Computed values

Ti$_{2}$WPd (space group Immm, orthorhombic) by EAM (force field) → volume 17.0 Å³ per atom
monoclinic HfO$_{2}$ by vdW-DF3-opt2 → volume 11.5 Å³ per atom [measured: volume 11.53 Å³/atom (diffraction)]
NaAg3TiS4 (space group P-43m) by MACE-MPA-0 (machine-learned potential) → volume 25.2 Å³ per atom
BaZn$_{2}$GeSn (space group I4mm, tetragonal) by optPBE-vdW → volume 24.9 Å³ per atom